DFT results

We ran r²SCANh on thallium bismuth sulfide in R-3m, #166 and found that its enthalpy of formation is -0.48 eV atom⁻¹. When Ba2TiO4 in P21/c is calculated with DFT-LDA, the atomic volume is 16.7 Å³ per atom. Experimentally, Ba2TiO4 (P21/c) has a volume of 17.65 Å³/atom (diffraction). We ran vdW-DF-cx on layered LiVO2 in R-3m (remark: in its own antiferromagnetic order) and found that its total magnetic moment per atom is 0.00 μ_B/atom. When B33 HfPt in Cmcm, #63 is calculated with RPBE, the lattice parameter a is 3.425 Å, the unit-cell parameter b is 10.425 Å and the c-axis length is 4.337 Å. When V2CAs in P63/mmc is calculated with BEEF-vdW, the atomic volume is 11.9 Å³ per atom. When CsCl-type thallium chloride is calculated with RPBE (remark: negative for an imaginary frequency, so the structure is unstable in this method), the frequency of the q = 0 transverse optical mode is -43.2 cm⁻¹. In the lab, it shows a zone-centre TO phonon of 63.2 cm⁻¹. We ran r²SCANh on RbSb in P212121, #19 and found that its theoretical direct band gap is 1.24 eV. In experiments on RbSb (P212121), the band gap is 0.88 eV. We ran optB86b-vdW on orthorhombic Ag8SnSe6 (remark: it relaxed far from the starting structure) and found that its lattice parameter a is 8.041 Å, its unit-cell parameter b is 7.768 Å and its c-axis length is 10.967 Å. As measured, it has a = 11.07 Å (β', 298 K, on the paper's own axes). We ran r²SCANh on LiIn in Fd-3m and found that its lattice parameter a is 6.798 Å. In experiments on it, a = 6.8 Å (B32). When Bi2CdS4 in C2/m, #12 (using the r2SCAN-rVV10 relaxed structure) is calculated with HSE06 with spin-orbit coupling, the theoretical VBM–CBM gap is 1.51 eV. When zinc blende gallium arsenide in F-43m, #216 is calculated with r²SCAN+D3, the lattice parameter a is 5.639 Å. When it is measured, a = 5.65 Å (zincblende, 298 K). We ran r²SCAN on zinc-blende CuCl in F-43m and found that its shear modulus of a randomly oriented polycrystal is 9.27 GPa, its orientation-averaged Young's modulus is 26.4 GPa, its isotropic Poisson ratio ν is 0.423, its C11 is 64.0 GPa, its C12 is 53.3 GPa and its C13 is 53.3 GPa. When it is measured, the shear modulus is 8.78 GPa (zincblende, Hill average from single-crystal stiffnesses, ultrasonic pulse), the Young's modulus is 24.8 GPa, the Poisson's ratio is 0.396 (zincblende, Hill average from single-crystal stiffnesses, ultrasonic pulse), the C11 is 45.4 GPa (single crystal, 300 K) and the C12 is 36.3 GPa (cubic, single crystal, 298 K). We ran AM05 on B2 ZrIr and found that its atomic volume is 17.4 Å³ per atom. In the lab, ZrIr (Pm-3m) shows a volume of 18.26 Å³/atom (diffraction). When cerium hexaboride in Pm-3m, #221 is calculated with BLYP, the shear modulus of a randomly oriented polycrystal is 119 GPa, the orientation-averaged Young's modulus is 285 GPa, the isotropic Poisson ratio ν is 0.202, the C11 is 451 GPa, the C12 is 13.8 GPa and the C13 is 13.8 GPa. In experiments on CeB6 (Pm-3m), the C11 is 473 GPa (single crystal, 200 K, ultrasonic) and the C12 is 16 GPa (single crystal, 200 K, ultrasonic). We ran vdW-DF2 on cubic perovskite cesium tin chloride and found that its lattice parameter a is 5.704 Å. When CsSnCl3 (Pm-3m) is measured, a = 5.589 Å (powder XRD). We ran LAK on spinel manganese ferrite and found that its bulk elastic modulus is 161 GPa. As measured, it has a bulk modulus of 185 GPa (spinel).